First-principles data

At the PET-OMAD-S (machine-learned potential) level, cubic GaAs (+4.5% [001]/[110] shear strain) (remark: without LO-TO splitting) shows a top zone-centre optical mode of 262 cm^-1. When unstrained GaAs (F-43m) is measured, the highest zone-centre phonon is 267.5 cm⁻¹ (zone-centre TO phonon). At the r²SCAN+D3(BJ) level, BSi2As [I-42d] (+1.5% (001) biaxial strain) shows an elastic strain energy of 5.211 meV/atom and an average in-plane normal stress (+ tensile, − compressive) of 3.404 GPa. According to r2SCAN, BaCa2S3 [P-3m1] has an E_f of -2.40 eV/atom. According to PET-OMat-S (machine-learned potential), Mg4ZnGa [I422] (remark: without LO-TO splitting) has a top zone-centre optical mode of 240 cm^-1. According to HSE06, NiTeSe [P3m1] (fixed PdTeSe cell) has a computed energy band gap of 0.00 eV. At the HSE06 level, inverse Heusler Mn2RuSn shows an atomic volume of 16.0 A^3/atom. According to PBEsol, NaLiH4O2BrI [Pm] has a frequency of the lowest Γ-point optical mode (negative values denote imaginary frequencies) of 21.29 cm^-1, a direction-averaged optical dielectric constant of 3.004 and a long-wavelength refractive index n_∞ averaged over polarisation directions of 1.733. At the r2SCAN level, ZrTaSi [I4/mmm] shows a density ρ of 9.159 g/cm^3, an average nearest-neighbor distance ⟨d_NN⟩ of 2.751 Å, an a-axis lattice constant of 3.844 Å, a unit-cell edge length c of 14.73 Å and a smallest separation between any tantalum atom and another atom of 2.718 Å.